First-principles data

With r2SCAN+rVV10, we obtain for monoclinic CrSb2S4I in C2/m a V/N of 24.4 Å³/atom.
Calculations on trigonal Al9BAsN9 in P3m1 with r2SCAN+rVV10 yield a formation enthalpy of -1.47 eV per atom.
Calculations on trigonal TiTa2S6 in P-31m with r2SCAN+rVV10 yield a width of the spectral range with hyperbolic behavior of 0.43 eV, a chroma C* of 16, a perceptual lightness L* of 69, an a* value of -4, a b* value of 16 and a smallest principal plasma frequency ħω_p of 1.40 eV.
With r2SCAN+rVV10, we obtain for rhombohedral Sn2P2Se6 in R-3 a largest principal effective mass of holes of 1.04 mₑ, a vertical energy spacing from the valence band edge to the next band below of 0.59 eV, a minimum interband spacing to the next-higher band over near-edge electron states of 0.99 eV, a minimum splitting between the top two valence bands near the VBM of 0.33 eV, an energy separation between the CBM and the opposite-spin conduction band edge of 0.00 eV and a depth of the highest opposite-spin valence state below the valence band maximum of 0.00 eV.
With DD-r2SCANH with spin-orbit coupling, we obtain for 2H-WSe2 in P63/mmc a DD-r2SCANH minimum direct gap minus fundamental gap of 0.29 eV.
With r2SCAN, from the optical spectrum, we obtain for Ni3Zn5 in Cmmm an intraband plasma energy ħω_p of 5.67 eV.
Calculations on cubic NiPtBe2 in Fm-3m with phonons alone in r2SCAN, at 300 K yield an electronic mean free path ℓ at T = 300 K calculated with r²SCAN of 22.3 nm.
Calculations on KTi2Bi2H in P4/mmm with DFT-PBEsol yield a V/N of 23.1 Å³/atom.
In experiments on Na2HgO2 (I4/mmm), the volume is 15.49 Å³/atom (diffraction). Calculations on tetragonal Na2HgO2 in I4/mmm with DFT-r2SCAN yield a V/N of 15.2 Å³/atom.
Calculations on orthorhombic NaScTi2O6 in Pmc21 with DFT-HSE06 yield a calculated VBM–CBM gap of 4.51 eV.
Calculations on tetragonal BaGa2Po4 in I422 with r2SCAN+rVV10 yield a formation enthalpy of -0.70 eV per atom.
With r2SCAN+D4, averaged at 300 K, we obtain for beta-BiI an average effective mass of holes of 0.83 mₑ.
With DFT-PBEsol, we obtain for hexagonal BaYTe2 in P63/mmc a ρ_calc of 5.96 g/cc and a density of states at the Fermi level of 0.49 per eV per atom.
Calculations on monoclinic SiB3N3H4 in P21/c with DFT-HSE06 yield a calculated minimum direct energy gap of 5.73 eV.
Calculations on cubic Cs2MgGeCl6 in Fm-3m with time-dependent LDA yield a position of the main maximum of −Im(1/ε) in TD-DFT of 21.2 eV.
Calculations on rhombohedral KLi2FeF6 in R3 with r2SCAN+U yield a calculated minimum direct energy gap of 4.84 eV.